DFT results

Zr2TiGeO8 in I-4, Ga substituting for Ge, 1 in 4
functional: HSE
remark: doubtful: a hybrid seldom loses a moment, so this one has probably kept a false state from its start
calculated maximum gap around the Fermi energy: 4.735 eV
calculated energy separation between the highest filled and lowest empty states: 0.000 eV
total magnetic moment per cell: 0.000 μB
maximum local spin moment: 0.000 μB

monoclinic In$_{2}$GaAlS$_{6}$ in C2/c
functional: HSE
calculated maximum gap around the Fermi energy: 2.315 eV
calculated energy separation between the highest filled and lowest empty states: 2.315 eV

monoclinic GeCu$_{2}$O$_{4}$ in C2/c, Ge-site Cr (CrGe), 1 out of 4
functional: HSE03
remark: doubtful
calculated maximum gap around the Fermi energy: 2.381 eV

1T-PtS$_{2}$, Pt-site Fe (FePt), 1 out of 9
functional: HSE
remark: doubtful: the moment doesn't fit the electron count, so bands are partly filled on this k-mesh
calculated maximum gap around the Fermi energy: 0.801 eV
calculated energy separation between the highest filled and lowest empty states: 0.000 eV
total magnetic moment per cell: 1 μB
maximum local spin moment: 1.187 μB
expt.: undoped PtS2 (P-3m1): band gap 0.95 eV

rhombohedral Pb$_{7}$S$_{5}$Se$_{2}$ in R-3m, neutral Se vacancy defect (VSe), simulation box of 42 atoms
functional: HISS
calculated maximum gap around the Fermi energy: 0.705 eV
calculated energy separation between the highest filled and lowest empty states: 0.705 eV

rhombohedral Al$_{5}$B$_{2}$P$_{2}$As$_{5}$ in R3m, Al-site In (InAl) (site 2 of 5), 1 out of 15
functional: PBE0@PBE
calculated maximum gap around the Fermi energy: 1.542 eV
calculated energy separation between the highest filled and lowest empty states: 1.542 eV

tellurium trioxide in R-3c, #167, Au substitutional on Te, 25% Au substitution
functional: r²SCAN
calculated maximum gap around the Fermi energy: 1.406 eV
calculated energy separation between the highest filled and lowest empty states: 0.000 eV
expt.: undoped TeO3 (VF3-type rhombohedral (phase I, beta-TeO3), R-3c): band gap 3.25 eV (powder)

rhombohedral Mg$_{7}$ZnO$_{8}$ in R-3m
functional: GGA-PBEsol
calculated maximum gap around the Fermi energy: 3.491 eV
calculated energy separation between the highest filled and lowest empty states: 3.491 eV

ramsdellite TiO2 in Pnma, Au substituting for Ti, 1 in 8
functional: HSE
calculated maximum gap around the Fermi energy: 1.592 eV
calculated energy separation between the highest filled and lowest empty states: 1.592 eV
total magnetic moment per cell: 1 μB
maximum local spin moment: 0.387 μB
expt.: undoped TiO2 (anatase, I41/amd): band gap 3.2 eV (bulk)

monoclinic In$_{3}$Ga$_{3}$Al$_{2}$P$_{8}$ in Pm
functional: LDA
calculated maximum gap around the Fermi energy: 0.821 eV
calculated energy separation between the highest filled and lowest empty states: 0.821 eV

Ca2GeS4 in P21, neutral S vacancy (site 1 of 4), 28-atom cell
functional: evGW@r2SCAN
calculated maximum gap around the Fermi energy: 4.184 eV
calculated energy separation between the highest filled and lowest empty states: 4.184 eV

Cu2HgSnTe4 in No. 121, iridium incorporated on the tin sublattice (IrSn), 1 in every 4 substituted
functional: HSE
calculated maximum gap around the Fermi energy: 0.344 eV
calculated energy separation between the highest filled and lowest empty states: 0.000 eV

monoclinic PdSnSe$_{3}$ in C2/m, Pd-site Ga (GaPd), 1 out of 6
functional: HSE
remark: doubtful
calculated maximum gap around the Fermi energy: 0.487 eV

SnGe8Si3 in P3m1
functional: HISS
calculated maximum gap around the Fermi energy: 0.409 eV
calculated energy separation between the highest filled and lowest empty states: 0.409 eV

minium (Pb$_{3}$O$_{4}$), Pb-site Sr (SrPb) (6-fold site), 1 out of 12
functional: LDA
remark: doubtful
calculated maximum gap around the Fermi energy: 1.153 eV
expt.: undoped Pb3O4 (red lead, P42/mbc): band gap 2.14 eV

orthorhombic FeVO$_{4}$ in Pnc2, Fe-site Ti (Ti$_{\mathrm{Fe}}$), 1 out of 4
functional: HSE
remark: not the ground state
calculated maximum gap around the Fermi energy: 1.746 eV
calculated energy separation between the highest filled and lowest empty states: 0.190 eV
total magnetic moment per cell: 14 μB
maximum local spin moment: 4.198 μB
expt.: undoped FeVO4 (phase I, P-1): band gap 2.1 eV